cubic LiMgPtSb (lithium magnesium platinum antimonide) in F-43m by TM -> average volume per atom 16.6 A^3/atom
tetragonal Au-Cu compound AuCu in I4₁/amd by EAM (force field) -> average volume per atom 14.5 A^3/atom [experiment: AuCu (P4/mmm): volume 14.39 Å³/atom (diffraction)]
orthorhombic Sc-Fe-Ru-In compound Sc₂FeRuIn₂ in Amm2, uniaxially strained by +3.6% along [100] by r2SCAN meta-GGA -> calculated band-gap energy 0.18 eV
trigonal GeSi₅C₅Sn in P3m1, (0001) biaxial strain, ε = +1.6% by r2SCAN meta-GGA -> lowest optical phonon frequency at Γ (imaginary shown as negative) 79.39 1/cm
monoclinic cadmium diphosphate (Cd₂P₂O₇) in C2/m by r2SCAN meta-GGA -> calculated density 4.822 g/cc, nearest-neighbor distance averaged over all atoms 1.658 Å, unit-cell parameter a 6.826 Å, lattice constant b 8.910 Å, c-axis length 4.607 Å, conventional unit cell angle β 101.4 ° [experiment: Cd2P2O7 (P-1): density 4.9 g/cm³]
CuInTe2 in I-42d by MS-B86bl -> calculated minimum direct energy gap 0.162 eV [experiment: band gap 0.95 eV (chalcopyrite, 298 K)]
scheelite-type calcium molybdenum oxide by HSE06+BSE -> binding energy of the first direct exciton 1.440 eV, lowest bright exciton energy 3.964 eV, refractive index n at 589 nm with electron-hole interaction 2.078 [experiment: refractive index 1.97 (powellite, at 589 nm, single listed index)]
orthorhombic CsMg₂Cd₂As₃ (cesium magnesium cadmium arsenide) in Pmmm by r2SCAN+D4 (remark: doubtful: it includes the strain energy of another functional's geometry) -> heat of formation -0.60 eV per atom
orthorhombic Hf-Nb compound HfNb₅ in Cmmm, pressurized to 7.5 GPa by HSE06 hybrid DFT -> lowest optical phonon frequency at Γ (imaginary shown as negative) 83.35 1/cm
In4As3Sb in R3m by PET-MAD-S 1.6 (machine-learned potential) -> average volume per atom 30.0 A^3/atom
orthorhombic La-Pd-Pt compound La₂PdPt in Amm2 by DFT-LDA -> average volume per atom 23.8 A^3/atom
cubic Mn-Ga compound MnGa₄ in Im-3m, (111) biaxial strain, ε = -1% by HSE06 hybrid DFT -> D(E) averaged from about 0.4 eV below to about 0.4 eV above EF 0.225 states/eV per atom, max. atomic spin moment ms 2.910 μ_B, strain energy 1.932 meV/atom, average in-plane stress (tensile positive) -1.744 GPa [experiment: MnGa4 (Im-3m): ordered moment 0.8 μB (for Mn, at 1.5 K, by neutron powder diffraction, on a polycrystal)]
tetragonal HfTiSi (hafnium titanium silicide) in P4/nmm by HISS -> D(E) averaged from about 0.2 eV below to about 0.2 eV above EF 0.581 states/eV per atom, Voigt–Reuss–Hill shear modulus 82.98 GPa, E_VRH 210.9 GPa, elastic constant C11 218.9 GPa, elastic constant C12 115.3 GPa, elastic constant C13 98.47 GPa
YScIrNi in F-43m by DFT (PBEsol) -> incompressibility 131 GPa
rhombohedral BiGa₃Te₆ (bismuth gallium telluride) in R3m, fixed BiSb₃Te₆ cell by r2SCAN+rVV10 -> lowest optical phonon frequency at Γ (imaginary shown as negative) -69.54 1/cm
tetragonal Au-Pt-In compound Au₂PtIn in I4/mmm by DFT-LDA -> heat of formation -0.19 eV per atom